Simulation summary

When NbTaLi<sub>2</sub>O<sub>6</sub> [Amm2] (+4.5% biaxial strain in the (100) plane, other dimensions held) is calculated with HSE06@PBE, the calculated direct gap E<sub>g</sub>,dir is 5.497 eV.

When Nb<sub>2</sub>CSi [Pmmn] is calculated with r2SCAN meta-GGA, the average volume per atom is 14.2 Å3/atom.

When Pt<sub>2</sub>ZrLi [Fm-3m] (at 2 GPa) is calculated with PET-MAD-S 1.6 (machine-learned potential), the average volume per atom is 16.2 Å3/atom.

We ran GGA-PBE on V<sub>3</sub>Bi<sub>3</sub>N<sub>8</sub> [Pm] (-1.6% uniaxial strain along [100]) and found that its average volume per atom is 16.6 Å3/atom.

We ran HSE06@PBE on Ruddlesden-Popper Ba2PbO4 [I4/mmm] and found that its calculated energy gap is 2.42 eV. When it is measured, the optical gap is 1.45 eV (from a Tauc plot, at an unstated temperature, by diffuse reflectance, on a powder).

We ran PBE0@PBE on AlLa<sub>3</sub>O<sub>6</sub> [P3m1] and found that its calculated energy gap is 4.71 eV.

We ran DFT-LDA on CuBi [P6<sub>3</sub>/mmc] and found that its electronic density of states near the Fermi level (within about 0.2 eV) is 0.416 states/eV per atom and its average band velocity magnitude at E<sub>F</sub> is 8.588 10⁵ m/s.

We ran DFT-LDA on Nb<sub>2</sub>CAs MAX phase (+1.5% biaxial strain in the (0001) plane, other dimensions held) and found that its electronic density of states near the Fermi level (within about 0.2 eV) is 0.350 states/eV per atom.

When Ta<sub>2</sub>O<sub>5</sub> [Cmmm] (+3% uniaxial strain along [001]) is calculated with GGA-PBE, the longitudinal stress in uniaxial tension (+) or compression (−) is 18.02 GPa.

When Sn<sub>2</sub>ScKO<sub>6</sub> [Amm2] (at 10 GPa) is calculated with GGA-PBEsol, the calculated energy gap is 1.93 eV.

We ran GGA-PBEsol on Ba3TaTi2O9 [P4/mmm] (-2% biaxial strain in the (001) plane) and found that its electronic density of states near the Fermi level (within about 0.4 eV) is 0.178 states/eV per atom, its E<sub>strain</sub> is 13.59 meV atom⁻¹ and its half-trace of the in-plane stress tensor (compression negative) is -8.466 GPa.

When GeWO5 [Pmma] (+1% uniaxial strain along [100]) is calculated with GGA-PBE (remark: doubtful), the electronic density of states near the Fermi level (within about 0.4 eV) is 0.174 states/eV per atom.